DFT results

Task: estimate the GGA-PBEsol result for VCr3TaN5 (No. 8) (+1.2% axial strain in the [010] direction).
Answer: V/N 8.6 Å³ per atom

Q: What does PBE+SOC give for Ti2HfN3 (No. 12)?
A: The V/N is 10.4 Å³ per atom.

Task: estimate the r2SCAN meta-GGA result for In3GaZn2O8 (No. 166) ((0001) plane strained biaxially by -2.4%).
Answer: V/N 11.8 Å³ per atom

Task: estimate the PET-OMAD-S (machine-learned potential) result for RuBiO3 (No. 161) ((0001) plane strained biaxially by -1.2%).
Answer: V/N 11.7 Å³ per atom

Q: What does r2SCAN meta-GGA give for ditantalum pentoxide (No. 139) (at 2 GPa)?
A: The V/N is 18.6 Å³ per atom.
When Ta2O5 (Pmmm) at ambient pressure is measured, the volume is 12.73 Å³/atom (diffraction).

Q: What does GGA-PBEsol give for fcc copper?
A: The V/N is 11.3 Å³ per atom.
When Cu (Fm-3m) is measured, the volume is 11.79 Å³/atom (293 K, diffraction).

Q: What does GGA-PBE give for Zn2Hg2S3Te (No. 156)?
A: The V/N is 25.7 Å³ per atom.

Task: estimate the GGA-PBEsol result for In3La (No. 221).
Answer: V/N 25.9 Å³ per atom

Task: estimate the GGA-PBEsol result for zinc tin trioxide (No. 12).
Answer: V/N 12.3 Å³ per atom

Task: estimate the SevenNet-0 (machine-learned potential) result for scandium orthoaluminate (No. 148) (R3 atomic arrangement with 64% mixed pairs).
Answer: V/N 10.3 Å³ per atom
In the lab, ScAlO3 (Pnma) shows a volume of 9.30 Å³/atom (diffraction).

Task: estimate the GGA-PBE result for HgCd2Zn2S5 (R3m) (+1% biaxial strain in the (0001) plane).
Answer: V/N 24.1 Å³ per atom

Task: estimate the r2SCAN+D4 result for fluorite-type CuAl2 ((001) plane strained biaxially by -2%).
Answer: V/N 15.2 Å³ per atom
In experiments on unstrained CuAl2 (I4/mcm), the volume is 14.96 Å³/atom (diffraction).

Task: estimate the PET-OMat-S (machine-learned potential) result for SiSn (R3m) (-1% biaxial strain in the (0001) plane).
Answer: V/N 27.5 Å³ per atom

Q: What does MACE-MPA-0 (machine-learned potential) give for RuCr2PdP4 (No. 164) ((0001) plane strained biaxially by -1.2%)?
A: The V/N is 13.0 Å³ per atom.

Task: estimate the r2SCAN meta-GGA result for Al2LuScO6 (No. 164).
Answer: V/N 10.8 Å³ per atom

Q: What does PET-MAD-S 1.6 (machine-learned potential) give for AlTaHfC (No. 164)?
A: The V/N is 15.3 Å³ per atom.

Task: estimate the MACE-MPA-0 (machine-learned potential) result for SnSi2O6 (No. 21).
Answer: V/N 16.5 Å³ per atom

Task: estimate the r2SCAN meta-GGA result for indium orthophosphate (No. 62) (+1.2% axial strain in the [010] direction).
Answer: V/N 12.5 Å³ per atom
Experiment gives unstrained InPO4 (Cmcm) a volume of 11.75 Å³/atom (diffraction).

Q: What does SevenNet-0+D3(BJ) (machine-learned potential) give for 3C-gallium monophosphide?
A: The V/N is 20.1 Å³ per atom.
When it is measured, the volume is 20.24 Å³/atom (diffraction).

Q: What does GGA-PBEsol give for Ni2Co5Fe7 (No. 10) (+1% axial strain in the [001] direction)?
A: The V/N is 11.0 Å³ per atom.

Task: estimate the DFT-LDA result for scheelite-type CaMoO4 (I41/a).
Answer: V/N 12.2 Å³ per atom
In the lab, it shows a volume of 12.98 Å³/atom (diffraction).

Q: What does GGA-PBEsol give for Ru6GeAs (No. 166)?
A: The V/N is 13.8 Å³ per atom.

Q: What does GGA-PBEsol give for Ti3Hf3N4 (No. 155) (at 4 GPa)?
A: The V/N is 12.1 Å³ per atom.

Q: What does r2SCAN meta-GGA give for Pb8S3Se5 (Pm)?
A: The V/N is 28.5 Å³ per atom.

Task: estimate the GGA-PBEsol result for Au2Th (No. 191).
Answer: V/N 21.9 Å³ per atom
Measurements on it find a volume of 22.25 Å³/atom (diffraction).

Q: What does GGA-PBEsol give for ZnCd3Te2Se2 (No. 38) (-1.2% axial strain in the [001] direction)?
A: The V/N is 29.5 Å³ per atom.

Q: What does rev-vdW-DF2 give for carborundum (No. 187)?
A: The V/N is 13.8 Å³ per atom.
As measured, SiC (R3m) has a volume of 10.33 Å³/atom (diffraction).

Q: What does PET-OMAD-S (machine-learned potential) give for hexagonal caesium magnesium chloride ((0001) plane strained biaxially by -3%)?
A: The V/N is 26.1 Å³ per atom.

Q: What does GFN1-xTB (tight binding) give for SnSi4Ge5 (No. 82) (+0.8% axial strain in the [001] direction)?
A: The V/N is 23.9 Å³ per atom.

Task: estimate the DFT-LDA result for Ge4S2SeTe (No. 6).
Answer: V/N 21.3 Å³ per atom

Q: What does GFN1-xTB (tight binding) give for GeSi2N4 (P21/m) (-0.5% biaxial strain in the (010) plane)?
A: The V/N is 11.7 Å³ per atom.

Q: What does r2SCAN meta-GGA give for Ca3In (Fm-3m) (+1.5% biaxial strain in the (111) plane)?
A: The V/N is 33.3 Å³ per atom.